Calculated properties

crystal & symmetry & system & functional & computed band gap [eV] & experiment \\
\hline
ZrPtGe & F-43m & at 6 GPa & HSE06 & 1.68 & - \\
SrB$_{2}$PtO$_{6}$ & R$\bar{3}$ & at 2 GPa & revPBE0 & 4.85 & - \\
wolframite-type InTaO$_{4}$ & - & (001) plane strained biaxially by -0.5% & HSE12s & 5.77 & - \\
Nb3Te & Pm-3n & - & LAK & 0.00 & band gap 0 eV (A15, a metal, no gap) \\
Hf$_{3}$S & R$\bar{3}$c & lattice parameters set to Ti$_{3}$S values & HSE12s+SOC & 0.00 & - \\
Hf$_{3}$ZrSe$_{8}$ & C2/m & - & MS0 & 0.28 & - \\
KLaZr2O6 & Imm2 & - & evGW0@r²SCAN & 5.83 & - \\
LiZrSe$_{2}$ & P$\bar{3}$m1 & under uniaxial strain of -1.5% in the [0001] direction & TM & 0.00 & - \\
Cs$_{2}$VI$_{3}$F & Immm & under uniaxial strain of +1% in the [010] direction & HSE06 & 2.87 & - \\
CdZn$_{3}$O$_{4}$ & P$\bar{4}$m2 & +1% [001] uniaxial strain, lateral dimensions fixed & SCAN & 0.59 & CdZn3O4 (alloy, P63mc): band gap 2.46 eV (film, near-band-edge luminescence) \\
K$_{3}$AgCl$_{4}$ & Cmmm & - & evGW0@r²SCAN & 5.96 & - \\
LaIr2Al2 & I4/mmm & on the lattice of LaIr2Ga2 & HISS+SOC & 0.00 & - \\
Nb$_{4}$PdAg & Cmmm & lattice parameters set to Zr$_{4}$PdAg values & HISS+SOC & 0.00 & - \\
YTl$_{2}$BiSeS$_{3}$ & Pm & - & M11 & 5.61 & - \\
Bi2O2S & Pnnm & +1% uniaxial strain along [001], other dimensions held & RS-DDH & 1.53 & - \\
KCaI$_{2}$Br & Cmcm & - & DSH & 6.34 & - \\